Simulation summary

- Zr2CoAu3 (P4mm): MACE-MPA-0 (machine-learned potential) (remark: without LO-TO splitting) highest zone-center phonon 194 cm⁻¹
- B2GaP2Sb (P3m1, no. 156): DFT-PBEsol (remark: without LO-TO splitting) highest zone-center phonon 718 cm⁻¹
- OSc3 (P6_322, no. 182): DFT-PBEsol (remark: without LO-TO splitting) highest zone-center phonon 366 cm⁻¹
- AuSc2Tl (P4/mmm, no. 123): PET-MAD-S 1.6 (machine-learned potential) (remark: without LO-TO splitting) highest zone-center phonon 212 cm⁻¹
- AlAsPSb (Pmm2, no. 25): MACE-MPA-0 (machine-learned potential) (remark: without LO-TO splitting) highest zone-center phonon 372 cm⁻¹
- CN4Sc5 (I4/m, no. 87): PET-OMAD-S (machine-learned potential) (remark: without LO-TO splitting) highest zone-center phonon 580 cm⁻¹
- CoPtTaZn (F-43m, no. 216): DFT-PBEsol (remark: not the ground state; without LO-TO splitting) highest zone-center phonon 189 cm⁻¹
- BrF3PdTl2 (Amm2, no. 38): DFT-PBEsol (remark: without LO-TO splitting) highest zone-center phonon 502 cm⁻¹
- CrCu9Sc2 (P4/mmm, no. 123): PET-OMat-S (machine-learned potential) (remark: without LO-TO splitting) highest zone-center phonon 242 cm⁻¹
- Re4S2Se3Te3 (Pm, no. 6): rVV10 (remark: without LO-TO splitting) highest zone-center phonon 376 cm⁻¹
- F2I2Rb2Sr (I4/mmm, no. 139): PBEsol+D3 (remark: without LO-TO splitting) highest zone-center phonon 299 cm⁻¹
- PRe3 (I-4, no. 82): DFT-PBEsol (remark: without LO-TO splitting) highest zone-center phonon 426 cm⁻¹
- BaO6W2 (P-31m, no. 162): PET-OMAD-S (machine-learned potential) (remark: without LO-TO splitting) highest zone-center phonon 646 cm⁻¹
- Sn3Si5 (Pmm2): GFN1-xTB (tight binding) (remark: without LO-TO splitting) highest zone-center phonon 470 cm⁻¹
- CrTe2, 2D sheet: DFT (LDA) (remark: without LO-TO splitting) highest zone-center phonon 238 cm⁻¹
- Ge3Si3Sn2 (Amm2, no. 38): SevenNet-l3i5 (machine-learned potential) (remark: without LO-TO splitting) highest zone-center phonon 333 cm⁻¹
- IrK4S4 (C2/m, no. 12): DFT-PBEsol (remark: not the ground state; without LO-TO splitting) highest zone-center phonon 380 cm⁻¹
- GeO4Zn2 (R-3, no. 148): DFT (r2SCAN) (remark: without LO-TO splitting) highest zone-center phonon 798 cm⁻¹; vs lab value: highest zone-centre phonon = 802 cm⁻¹ (micro-Raman)
- Mg6O8Ti (Fm-3m, no. 225): PET-OMAD-S (machine-learned potential) (remark: without LO-TO splitting) highest zone-center phonon 643 cm⁻¹
- AlBi2O6Ti (R3, no. 146): MACE-MPA-0 (machine-learned potential) (remark: without LO-TO splitting) highest zone-center phonon 594 cm⁻¹
- Ca8Ir (Fm-3m, no. 225): SG4 (remark: without LO-TO splitting) highest zone-center phonon 226 cm⁻¹
- Ga3AlSe3S (P3m1): PET-MAD-S 1.6+D3(BJ) (machine-learned potential) (remark: without LO-TO splitting) highest zone-center phonon 418 cm⁻¹
- CsHgLiTe2 (I-4m2, no. 119): PET-MAD-S 1.6 (machine-learned potential) (remark: without LO-TO splitting) highest zone-center phonon 256 cm⁻¹
- AsI6InK2 (R3, no. 146): PET-OMAD-S (machine-learned potential) (remark: without LO-TO splitting) highest zone-center phonon 132 cm⁻¹